When orthorhombic Bi$_{4}$Ga$_{5}$InNP (Pmm2, #25) (constrained to the InGa$_{5}$NPSb$_{4}$ lattice) is calculated with HSE06, the calculated band gap is 0.0 eV.

When orthorhombic RuSi (Cmcm, #63) is calculated with LAK (remark: doubtful: it includes the strain energy of another functional's geometry), the ΔH$_{f}$ is -0.1 eV per atom. Experiment gives RuSi (phase not stated) a formation enthalpy of -84.5 kJ/mol (298 K).

We ran r²SCAN on In3AlAs2Sb2 (Cmm2) (-0.5% uniaxial strain along [010]) and found that its V/N is 30 A^3/atom.

When monoclinic CdMgS$_{2}$Se$_{2}$Zn$_{2}$ (C2, #5) (ε$_{biax}$ = -2.25% in the (001) plane) is calculated with HSE06, the longest Se bond length in the first coordination shell is 2.609 Å and the lattice strain perpendicular to the (001) planes is 2.462 %.

When rhombohedral SbSc$_{2}$Se (R$\bar{3}$m, #166) is calculated with PBEsol (remark: without LO-TO splitting), the highest phonon wavenumber at q = 0 (without LO–TO splitting) is 244 cm⁻¹.

We ran LAK on BaLa2O2 (I4/mmm) and found that its V/N is 36 A^3/atom.

We ran HSE06 on monoclinic Ag$_{2}$Ba$_{2}$S$_{5}$Sc$_{2}$Se (Cm, #8) and found that its calculated direct band gap is 1.605 eV.

We ran LDA on SrO (P4/nmm) and found that its V/N is 16 A^3/atom. Measurements on SrO (Fm-3m) find a volume of 14.99 Å³/atom (diffraction).

When trigonal AsIn$_{3}$NSb (P3m1, #156) (uniaxial ε_[1$\bar{1}$00] = +1%, ε$_{⊥}$ = 0) is calculated with r²SCAN (remark: doubtful), the dimensionless electron–phonon coupling λ$_{el}$-ph is 0.338 and the mean free path of electrons at 300 K is 6.615 nm.

When orthorhombic Cu$_{3}$TaTi$_{2}$ (Pmmm, #47) is calculated with LDA, the DOS within ~0.2 eV of E$_{F}$ is 0.937 states/eV per atom.

When tetragonal Ag$_{2}$Ni$_{3}$Zn (P4/mmm, #123) is calculated with r²SCAN (remark: without LO-TO splitting), the highest phonon wavenumber at q = 0 (without LO–TO splitting) is 254 cm⁻¹.

When MgAl2Se4 (I-42m) (+1.5% biaxial strain in the (001) plane) is calculated with PBEsol, the wavenumber of the lowest-lying optical phonon at the Brillouin zone centre (negative if imaginary) is 87.47 cm⁻¹, the average high-frequency dielectric constant is 5.755, the polarization-averaged long-wavelength refractive index is 2.399 and the optical birefringence (extraordinary minus ordinary) is -0.088.

When Sn3Si2Ge (Imm2) (-1.5% biaxial strain in the (001) plane) is calculated with GFN1-xTB (tight binding), the wavenumber of the lowest-lying optical phonon at the Brillouin zone centre (negative if imaginary) is 21.30 cm⁻¹.

When YAg2Zn2 (I4/mmm) (-1.2% biaxial strain in the (110) plane) is calculated with HSE06, the calculated band gap is 0.0 eV.

When Pt2AgGa2 (P-3m1) is calculated with AM05, the DOS within ~0.2 eV of E$_{F}$ is 0.344 states/eV per atom.

When orthorhombic AlO$_{4}$W (Cmmm, #65) (-4.5% strain applied along the [001] axis) is calculated with HSE06, the V/N is 10 A^3/atom. Experimentally, unstrained AlO4W (C2/m) has a volume of 9.78 Å³/atom (diffraction).